Computed values

- CsRb2KH4 (P4/mmm): DFT (LDA) E_f -0.3 eV atom⁻¹
- orthorhombic TaW2CN2 (Amm2, #38): DFT (r2SCAN) atomic volume 10 Å3/atom
- wurtzite InSb (P63mc): DFT (LDA) atomic volume 33 Å3/atom [experimental value: InSb (F-43m): volume 33.98 Å³/atom (diffraction)]
- rhombohedral barium orthovanadate (Ba3V2O8) (R-3m, #166): hybrid DFT (HSE06) calculated VBM–CBM gap 5.4 eV [experimental value: optical gap 4.0 eV (rhombohedral, fundamental absorption boundary, optical absorption)]
- tetragonal WPt4 (I4/m, #87): DFT (r2SCAN) unit-cell parameter a 6.248 Å, lattice constant c 3.898 Å, ρ_calc 21.04 g/cm3, mean NN distance 2.740 Å, average bond length from W to its 12 closest atoms 2.768 Å
- LaAlO3 (P21/m): DFT (PBEsol) atomic volume 14 Å3/atom [experimental value: LaAlO3 (Pm-3m): volume 11.11 Å³/atom (diffraction)]
- half-Heusler HfRhBi: DFT (LDA) E_f -0.7 eV atom⁻¹
- rhombohedral KNaBa2Br6 (R3, #146), +1.5% biaxial strain parallel to (0001): DFT (r2SCAN) εzz (z normal to the (0001) plane) -2.069 %